Computed values

Within PBEsol, quaternary Heusler MnFeCoGa ((001) biaxial strain, ε = +0.75%) is found to have a mean atomic volume of 11.1 Å3/atom.
SnTe2 (P2_1/c) was studied in HSE06+D3, where its mean atomic volume equals 38.5 Å3/atom.
Zr6CBi (R-3) was studied in r2SCAN, where its mean atomic volume equals 21.4 Å3/atom.
SiTe2 (Pa-3) was studied in PBEsol, where its mean atomic volume equals 25.2 Å3/atom.
Within PET-OMAD-S (machine-learned potential), Cu2InGaSe4 (I-4) is found to have a mean atomic volume of 24.0 Å3/atom.
Within AM05, Ta2MnIn (P4/mmm) is found to have a mean atomic volume of 16.7 Å3/atom.
Pb2HfO4 (I4/mmm) (15 GPa) was studied in PBEsol, where its mean atomic volume equals 14.0 Å3/atom.
Within MACE-MPA-0 (machine-learned potential), ordered Ge0.5Si0.5O2 (Cm) (Cm atomic arrangement with 75% mixed pairs) is found to have a mean atomic volume of 19.3 Å3/atom.
Sr3RuFe2O9 (P4/mmm) was studied in rMS-RPBEl (remark: doubtful), where its mean atomic volume equals 12.0 Å3/atom.
Within SevenNet-0+D3(BJ) (machine-learned potential), C22H14 (P-1) (2 GPa) is found to have a mean atomic volume of 8.1 Å3/atom. When C22H14 (P-1) at ambient pressure is measured, the volume is 9.68 Å³/atom (293 K, diffraction).
Within r²SCAN+D3(BJ), WMo2Se4Te2 (P3m1) (+1.2% uniaxial strain along [11-20]) is found to have a mean atomic volume of 22.9 Å3/atom.
Within r²SCAN+rVV10, MoMn3Te8 (R-3m) (remark: doubtful) is found to have a mean atomic volume of 27.4 Å3/atom.
Sc2TiNbGe2 (P-4m2) ((001) biaxial strain, ε = +1.5%) was studied in PBEsol, where its mean atomic volume equals 18.6 Å3/atom.
Within vdW-DF-C09, AuCN (R3m) is found to have a mean atomic volume of 16.5 Å3/atom.
In2BiS (R-3m) was studied in rMS-RPBEl, where its mean atomic volume equals 26.8 Å3/atom.
anti-CdI2-type Ti2O (P-3m1) (-3% uniaxial strain parallel to [1-100]) was studied in GFN1-xTB (tight binding), where its mean atomic volume equals 12.4 Å3/atom.
Within r2SCAN, YTiMoIr2 (I-4m2) is found to have a mean atomic volume of 19.2 Å3/atom.
Ni2Co3RuSi4 (P2/m) was studied in r2SCAN, where its mean atomic volume equals 11.9 Å3/atom.
Within r2SCAN, FeSi2 (C2/m) is found to have a mean atomic volume of 12.0 Å3/atom. Measurements on FeSi2 (P4/mmm) find a volume of 12.47 Å³/atom (diffraction).
Si3GeC4 (Amm2) was studied in PBEsol, where its mean atomic volume equals 11.2 Å3/atom.
ZrTeS2 (Pm) ((001) biaxial strain, ε = +3%) was studied in rev-vdW-DF2, where its mean atomic volume equals 24.6 Å3/atom.
PtAu5 (C2/m) was studied in PBEsol, where its mean atomic volume equals 16.6 Å3/atom.
Within r2SCAN, Ag2SiTe3 (Imm2) (+1.5% uniaxial strain parallel to [100]) is found to have a mean atomic volume of 30.6 Å3/atom.
Within r²SCAN+D3(BJ), C10H6As4O4 (Fmmm) ((001) biaxial strain, ε = -1.2%) is found to have a mean atomic volume of 14.4 Å3/atom.